C4S6 (space group P21/c), -1% biaxial strain in the (010) plane / HSE06+D3 / lattice constant a 5.911 Å / lattice constant b 6.790 Å / lattice constant c 10.65 Å / density 1.955 g/cm³ / mean distance to the nearest neighbour 1.615 Å / shortest distance from S to its first shell of neighbours 1.640 Å [lab value: C4S6 (P21/c): a = 5.805 Å (293 K, X-ray diffraction, on the paper's own axes)]
MoCo5Pt6 (space group Immm), at 4 GPa / PBEsol / lattice constant a 3.748 Å / lattice constant b 7.395 Å / lattice constant c 11.27 Å / density 16.60 g/cm³ / mean distance to the nearest neighbour 2.614 Å / shortest distance from Mo to its first shell of neighbours 2.619 Å
NaLi3PtO4 (space group Cm), ordered Cm structure with 58% unlike-atom pairs / r²SCAN / lattice constant a 10.06 Å / lattice constant b 3.766 Å / lattice constant c 6.970 Å / density 4.936 g/cm³ / mean distance to the nearest neighbour 1.959 Å
Hf2SnSiO8 (space group P2/m) / r²SCAN / lattice constant a 4.636 Å / lattice constant b 3.095 Å / lattice constant c 9.362 Å / density 7.812 g/cm³ / mean distance to the nearest neighbour 1.941 Å / β of the conventional cell 91.50 °
La3Mg4Y (space group P4/mmm) / PBEsol / lattice constant a 3.863 Å / lattice constant c 15.53 Å / density 4.319 g/cm³ / mean distance to the nearest neighbour 3.334 Å
alpha-lead(IV) oxide (space group Pbcn) / r²SCAN / lattice constant a 5.057 Å / lattice constant b 5.956 Å / lattice constant c 5.489 Å / density 9.610 g/cm³ / mean distance to the nearest neighbour 2.140 Å / shortest distance from Pb to its first shell of neighbours 2.140 Å [lab value: a = 4.948, b = 5.951, c = 5.497 Å (diffraction, on the paper's own axes), density = 9.53 g/cm³ (α)]
TiCo4Ge3 (space group I4/mmm) / PBEsol / lattice constant a 4.079 Å / lattice constant c 11.45 Å / density 8.741 g/cm³ / mean distance to the nearest neighbour 2.461 Å
Ga2Al3O8 (space group C2/m), ε_[100] = -0.5%, uniaxial / r²SCAN / lattice constant a 9.697 Å / lattice constant b 5.720 Å / lattice constant c 4.898 Å / density 4.576 g/cm³ / mean distance to the nearest neighbour 1.858 Å / shortest distance from Al to its first shell of neighbours 1.868 Å
Ba2BiVN4 (space group P4mm) / PBEsol / lattice constant a 4.021 Å / lattice constant c 8.720 Å / density 6.958 g/cm³ / mean distance to the nearest neighbour 2.203 Å
lithium niobate-type magnesium metatitanate / HSE06 / lattice constant a 5.060 Å / lattice constant c 13.70 Å / density 3.942 g/cm³ / mean distance to the nearest neighbour 1.882 Å / shortest distance from O to its first shell of neighbours 1.841 Å / longest distance from O to its first shell of neighbours 2.139 Å [lab value: a = 5.077, c = 13.716 Å (LiNbO3-type, quenched from 21 GPa and 1600 °C, measured at ambient pressure, powder X-ray diffraction); MgTiO3 (hexagonal, R-3): density = 3.91 g/cm³]
V6Cr2Mo3In (space group Immm) / r²SCAN / lattice constant a 4.304 Å / lattice constant b 6.111 Å / lattice constant c 12.78 Å / density 8.023 g/cm³ / mean distance to the nearest neighbour 2.557 Å / shortest distance from Mo to its first shell of neighbours 2.539 Å
Fe3Ir (space group P4/mmm) / PBEsol / lattice constant a 4.124 Å / lattice constant c 2.884 Å / density 12.18 g/cm³ / mean distance to the nearest neighbour 2.516 Å
Fe2Pt5Zn (space group I4/mmm), ISPIN = 1 / r²SCAN / lattice constant a 3.799 Å / lattice constant c 15.27 Å / density 17.36 g/cm³ / mean distance to the nearest neighbour 2.596 Å
TiRhPtCu (space group Pmmm), at 1.5 GPa / r²SCAN / lattice constant a 3.519 Å / lattice constant b 3.867 Å / lattice constant c 4.029 Å / density 12.40 g/cm³ / mean distance to the nearest neighbour 2.614 Å / shortest distance from Ti to its first shell of neighbours 2.614 Å
Cd2WNbN4 (space group P-6m2), at 7.5 GPa / r²SCAN / lattice constant a 3.013 Å / lattice constant c 11.54 Å / density 10.21 g/cm³ / mean distance to the nearest neighbour 2.193 Å / shortest distance from Nb to its first shell of neighbours 2.144 Å / longest distance from Nb to its first shell of neighbours 2.144 Å
KTlO (space group C2/m) / PBEsol / lattice constant a 12.83 Å / lattice constant b 3.605 Å / lattice constant c 6.239 Å / density 6.247 g/cm³ / mean distance to the nearest neighbour 2.448 Å / β of the conventional cell 107.0 ° [lab value: a = 12.91, b = 3.625, c = 6.283 Å (on the paper's own axes)]